First-principles data

Compound; Symmetry; Case; experiment; Functional; Remark; Result
Pd6Al5; Immm; (001) surface, 6.4 Å film; -; HISS; -; calculated E_gap 0.00 eV
In4Ag2PdLa; R-3m, rhombohedral; neutral indium vacancy (4-fold site), 32-atom supercell, elemental reference states; -; r²SCAN; -; E_f 0.90 eV
ordered Mg0.25Zn0.5Hg0.25Se0.25Te0.75; Pm, monoclinic; -; -; PBEsol; -; "transverse acoustic velocity v_T in polycrystalline form 1.756 km s⁻¹; Debye temperature from elastic wave velocities 190.4 K"
Al3In4P3As4; Cm, monoclinic; aluminum-site mercury (site 2 of 3), substituted fraction x = 1/9; -; GAM; doubtful: the moment doesn't fit the electron count, so bands are partly filled on this k-mesh; "total spin magnetic moment of the cell 0.502 μB; largest single-site spin moment (m_max) 0.067 μB"
FeUC2; P4/nmm, tetragonal; uranium-site lutetium, substituted fraction x = 1/8; -; v2-sregTM; -; DOS near E_F (about ±0.4 eV) 1.000 states/eV per atom
Pd3Cu; -; (0001) film, about 9 Å thick, with Mn for the outermost Cu; -; r²SCAN; -; workfunction 4.87 eV
ZnMgSiO4; Pmc21, orthorhombic; magnesium-site copper, substituted fraction x = 1/4; -; r²SCAN; -; "unit-cell edge length a 2.774 angstrom; b 4.956 angstrom; lattice parameter c 9.157 angstrom; average bond length at the dopant site (6 nearest neighbors) 2.105 angstrom; relative change in volume per atom -0.242 %"
In6Cu3Co; P3m1, trigonal; (11-20) facet, thickness t = 6.7 Å; -; HSE06; -; DOS near E_F (about ±0.2 eV) 0.406 states/eV per atom
TcCa2LiH6; Fm-3m, cubic; neutral technetium-on-lithium antisite, cell size N_atoms = 40; -; DD-RSH-CAM; -; "calculated largest energy gap near the Fermi level 3.350 eV; calculated energy gap between occupied and unoccupied states 3.350 eV"
LiRb2As; Cmcm, orthorhombic; (010) facet, thickness t = 8.2 Å; -; PET-MAD-S 1.6+D3(BJ) (machine-learned potential); -; surface formation energy 0.46 J m-2
Fe4MnB2P; Fmmm, orthorhombic; manganese-site nickel, substituted fraction x = 1/4; -; HISS; -; "DOS near E_F (about ±0.4 eV) 0.233 states/eV per atom; spin polarization P close to the Fermi level -22.47 %; total spin magnetic moment of the cell 47.21 μB; largest single-site spin moment (m_max) 3.281 μB"
La2FeAlO6; C2/m; -; -; r²SCAN; not the ground state; largest single-site spin moment (m_max) 4.043 μB
CaIrO3-type MgGeO3; -; magnesium-site gold, substituted fraction x = 1/6; undoped MgGeO3 (Pbca): optical gap 5.68 eV (polycrystal, 295 K, diffuse reflectance); r²SCAN; -; "calculated largest energy gap near the Fermi level 1.001 eV; calculated energy gap between occupied and unoccupied states 1.001 eV"
La4Po3Te; Pm-3m, cubic; -; -; PBEsol; -; compression modulus 57 GPa
Ti2PbO5; Pmmn, orthorhombic; -; -; r²SCAN; -; "calculated largest energy gap near the Fermi level 2.747 eV; calculated energy gap between occupied and unoccupied states 2.747 eV"
Mg2YPd4Sn; R-3m; neutral Y vacancy, 32-atom cell, from the pure elements; -; PET-OMAD-S (machine-learned potential); -; E_f 2.92 eV